Benchmark for KCdF3 (Pnma)

Volume: calculated: r2SCAN+rVV10 14.88 Å³/atom | experiment: 16.13 Å³/atom (diffraction)